BEEF-vdW predicts that GdPd [Cmcm] has an atomic volume of 23.9 Å^3/atom. As measured, GdPd (Cmcm) has a volume of 22.41 Å³/atom (diffraction).
rev-vdW-DF2 gives tetragonal Ag2Y [I4/mmm, no. 139] an atomic volume of 21.1 Å^3/atom.